Formula & Space group & measured & Functional & Remark & Result \\
\hline
CaAs2O6 & P-31m & - & r2SCAN+rVV10 & - & E$_f$ -2.00 eV/atom \\
zirconium copper antimonide (Zr$_2$CuSb$_3$) & #115 & - & phonons alone in r2SCAN, at 300 K & - & electron MFP at 300 K 5.9 nm \\
monoclinic sodium hexachlorozirconate & - & - & r2SCAN & without LO-TO splitting & highest Γ-point phonon frequency 327 cm-1 \\
manganese zinc phosphide (MnZn$_2$P$_2$) & #164 & - & HSE06 & - & calculated smallest direct band-gap energy E$_g$,dir 1.80 eV \\
Rh2O3(II)-type aluminum oxide & - & Al2O3 (α (corundum), R-3c): band gap = 9.0 eV (approximate value) & PBEsol & - & calculated energy gap 5.50 eV \\
silicon disulfide & #14 & - & HSE06 & - & calculated energy gap 4.08 eV \\
KNa2Zn2Sb4 & P4/nmm & - & r2SCAN & - & plasma energy (minimum over polarisation directions) 0.05 eV; total solar absorptance of a smooth, flat surface 48 %; LSPR quality factor −ε′/ε″ (λ = 555 nm) 0.00; spectral reflectance at 555 nm 28 %; daylight transmittance at a film thickness of 10 nm 61 %; 555 nm reflectivity contrast between light polarizations 1 points \\
cesium gold phosphide (CsAuP) & #12 & - & r2SCAN+rVV10 & - & magnetic moment 0.00 μB/atom \\
LaCoGeSi2 & I4mm & - & r2SCAN & - & line resistivity at 8 nm linewidth and 300 K (square cross-section, r2SCAN) 53.2 micro-ohm cm \\
barium cadmium arsenide (Ba$_2$Cd$_2$As$_3$) & #12 & volume = 28.50 Å³/atom (170 K, diffraction) & r2SCAN+rVV10 & - & volume 28.6 Å³ per atom \\
CaSiH & R-3m & - & PBEsol & - & line resistivity at 8 nm linewidth and 300 K (square cross-section) 56.3 micro-ohm cm \\
cesium lutetium fluoride (Cs$_3$LuF$_6$) & #225 & - & r2SCAN & without LO-TO splitting & highest Γ-point phonon frequency 506 cm-1 \\